First-principles data

Formula  Space group  System  Functional  Remark  Result  measured
tetragonal nickel monoboride  No. 141  -  DFT (r2SCAN)  -  phonon-limited basal-plane resistivity at 300 K 28.76 micro-ohm cm; phonon-limited resistivity along the c axis at 300 K 44.00 micro-ohm cm; electron-phonon coupling constant λ 0.645; conduction-electron mean free path at 300 K 3.664 nm  NiB (Cmcm): resistivity 50 μΩ cm (295 K)
Sc2PSe  P4/mmm  -  DFT (LDA)  -  minimum optical phonon frequency ω_min at the Γ point (imaginary modes negative) 117.8 cm⁻¹  -
trigonal CaNi2InZn2  No. 164  -  DFT (LDA)  -  volume per atom 16.4 A^3/atom  -
orthorhombic ordered Ta1.5Nb2.5Pt  No. 38  -  MACE-MPA-0 (machine-learned potential)  -  formation energy from the elements -0.24 eV per atom  -
Li2HgI4  P-42m  -  PET-OMAD-S (machine-learned potential)  -  Voigt–Reuss–Hill shear modulus 4.49 GPa; aggregate Young's modulus Y (VRH) 11.89 GPa; C11 14.26 GPa; C12 7.88 GPa; C13 10.55 GPa; C33 16.59 GPa  -
CsBrCl2  R-3m  -  vdW-DF-cx  -  volume per atom 31.6 A^3/atom  -
Fe2Ni2Al  R-3m  -  PBEsol+SOC  -  total magnetic moment per atom 1.15 Bohr magnetons per atom  -
rhombohedral InGaPSb  No. 160  -  DFT (PBEsol)  -  formation energy from the elements -0.11 eV per atom  -
tetragonal ScPdIn5  No. 123  -  r2SCAN+D3(BJ)-ATM  -  formation energy from the elements -0.44 eV per atom  -
MgTe  F-43m  +1% uniaxial strain along [110]  hybrid DFT (HSE06)  -  theoretical energy band gap 3.21 eV  unstrained MgTe (F-43m): band gap 3.5 eV (quoted in the Experimental column of Table 1)
chalcopyrite CuBSe2  No. 122  uniaxial strain ε = -3% along [001]  DFT (PBEsol)  -  strain energy 3.946 meV atom⁻¹; uniaxial tensile stress (negative in compression) -2.430 GPa  -
cubic Ni3SnN  No. 221  under biaxial strain of -1.5% in the (111) plane  hybrid DFT (HSE06)  -  theoretical energy band gap 0.00 eV  -
orthorhombic LiGaSeS  No. 24  under biaxial strain of +1.5% in the (001) plane  QSGW  -  theoretical minimum direct band gap 4.689 eV  -
rhombohedral Ta2V3W  No. 166  -  SevenNet-0 (machine-learned potential)  -  Voigt–Reuss–Hill shear modulus 47.10 GPa; aggregate Young's modulus Y (VRH) 132.4 GPa; C11 297.1 GPa; C12 196.1 GPa; C13 203.7 GPa; C33 304.8 GPa  -
LiRh2Al  Fm-3m  -  hybrid DFT (HSE06)  -  volume per atom 12.5 A^3/atom  -
Hf3ZrTi2N6  P-6m2  -  DFT (r2SCAN)  -  volume per atom 11.0 A^3/atom  -
tetragonal In4AsPSb2  No. 82  -  r2SCAN+D3(BJ)-ATM  -  theoretical energy band gap 0.28 eV  -
orthorhombic ordered MgS0.25Te0.75  No. 31  -  PBEsol+D3(BJ)  -  orientationally averaged effective hole mass (harmonic average) 0.825 m_0  -
monoclinic MgCu2SiTe3Se  No. 8  -  r2SCAN+SOC  doubtful  electron effective mass 0.36 m_0  -
orthorhombic nickel monogermanide  No. 62  biaxially strained by +1.6% in the (010) plane, cell otherwise fixed  AM05  -  density of states within about 0.2 eV of the Fermi energy 0.314 states/eV per atom; strain energy 6.179 meV atom⁻¹; average in-plane stress (σ_xx + σ_yy)/2 (tensile > 0) 4.621 GPa  -
rhombohedral calcium hexafluoroplumbate(IV)  No. 148  -  G0W0+BSE  -  binding energy of the first direct exciton 3.156 eV; E_opt (first bright exciton) 5.320 eV; refractive index at λ = 589 nm from the Bethe–Salpeter equation 1.459  -
tetragonal Sr3Sc2O6  No. 139  under biaxial strain of +2.4% in the (001) plane  rigid-ion Morse (force field)  -  volume per atom 16.0 A^3/atom  -
rhombohedral SrPtAuZn  No. 160  -  DFT (PBEsol)  -  density of states within about 0.2 eV of the Fermi energy 0.318 states/eV per atom; average v_F 6.862 10⁵ m/s  -
rhombohedral MgCaO2  No. 160  under 4 GPa pressure  r2SCAN-L  -  volume per atom 14.1 A^3/atom  -